DFT results

According to GFN1-xTB (tight binding), Pb4Se5Sn (#139) (+1.6% biaxial strain in the (001) plane) has an atomic volume of 26.0 Å³/atom. According to PET-MAD-S 1.6 (machine-learned potential), MoO9W2 (#164) has a GH of 115.9 GPa, a modulus of elasticity (Hill average) of 294.2 GPa, a c11 of 361.8 GPa, a c12 of 105.9 GPa, a c13 of 169.9 GPa and a c33 of 297.5 GPa. According to DFT (PBEsol), HfN3NbTa (#107) has a DOS near EF (about ±0.2 eV) of 0.347 states/eV per atom. At the DFT-LDA level, ZrSi2O6 (C2) shows a computed Eg^dir of 5.248 eV. According to DFT (PBE), a 2D form of MoS2SeTeW (+1.6% uniaxial strain along a shortest lattice vector) has a computed energy band gap of 1.35 eV. At the GFN1-xTB (tight binding) level, Al4As2PSb (#111) shows a bulk modulus B of 70 GPa. According to PBE0@PBE, B4 MgO has a computed Eg^dir of 5.776 eV. In the lab, MgO (Fm-3m) shows a band gap of 7.8 eV (direct). According to PET-OMat-S (machine-learned potential), Al2CuTa (#139) has a GH of 29.15 GPa, a modulus of elasticity (Hill average) of 81.19 GPa, a c11 of 142.4 GPa, a c12 of 133.5 GPa, a c13 of 113.2 GPa and a c33 of 137.0 GPa. According to SevenNet-0 (machine-learned potential), Fe4N (Pm-3m) (+1% uniaxial strain along [001]) has an atomic volume of 10.1 Å³/atom. When unstrained Fe4N (P-43m) is measured, the volume is 10.89 Å³/atom (diffraction). At the PET-MAD-S 1.6 (machine-learned potential) level, δ′-NNb (#194) shows a c44 of 172.2 GPa. According to DFT (r2SCAN), O5SnW (#26) (+1% uniaxial strain along [001]) has a computed energy band gap of 1.80 eV. At the DFT (r2SCAN) level, AlNb3PtTa3 (#146) (+0.75% biaxial strain in the (0001) plane) shows a perpendicular strain ε⊥ along the (0001) normal of -0.738 %. According to DFT (PBEsol), Al2Ga4InN8Y (#6) (-2.4% uniaxial strain along [100]) has a CBM effective mass of 0.20 mₑ. According to PET-OMat-S (machine-learned potential), α-NiS (P63/mmc) (-1.2% biaxial strain in the (0001) plane) has an atomic volume of 13.2 Å³/atom. As measured, unstrained NiS (P63/mmc) has a volume of 13.60 Å³/atom (diffraction). At the DFT (PBE) level, Li2NbO6Ta (#5) (-4.5% biaxial strain in the (001) plane, other dimensions held) shows an average nearest-neighbor distance ⟨dNN⟩ of 1.955 angstrom, a minimum first-shell distance around Nb of 1.943 angstrom and a longest Nb bond length in the first coordination shell of 2.024 angstrom. At the DFT (r2SCAN) level, a 2D form of GaSe (remark: without LO-TO splitting) shows a top zone-centre optical mode of 315 cm^-1. At the PET-MAD-S 1.6 (machine-learned potential) level, rocksalt NZr (#225) (-3% biaxial strain in the (001) plane) shows a lowest zone-center optical phonon frequency (negative if imaginary) of 452.7 cm^-1. According to PBE+D3(BJ), Ga3InSe3Te (#156) (-2.4% biaxial strain in the (0001) plane) has a CBM effective mass of 0.11 mₑ. At the DFT-LDA level, ReS4W (#11) (at 1 GPa) shows a DOS near EF (about ±0.4 eV) of 0.335 states/eV per atom. According to DFT-LDA, BrCl3Na4 (#47) has an atomic volume of 20.3 Å³/atom. At the MACE-MPA-0 (machine-learned potential) level, ReScTaZn (#216) shows a GH of 65.71 GPa, a modulus of elasticity (Hill average) of 174.7 GPa, a c11 of 233.6 GPa, a c12 of 139.8 GPa, a c44 of 82.35 GPa and a Voigt-Reuss-Hill Poisson ratio ν_VRH of 0.330. At the DFT (PBE) level, Al3As2Sb (Imm2) (remark: without LO-TO splitting) shows a top zone-centre optical mode of 341 cm^-1. At the DFT (PBEsol) level, BiLi2NbO6 (#146) shows a lattice parameter a of 5.345 angstrom, a unit cell dimension c of 14.31 angstrom, a density of 5.791 g/cm³ and an average nearest-neighbor distance ⟨dNN⟩ of 2.014 angstrom. According to LDA (VWN), Al2NbNi (#119) has a DOS near EF (about ±0.2 eV) of 0.844 states/eV per atom and a mean Fermi speed of 2.912 10⁵ m/s.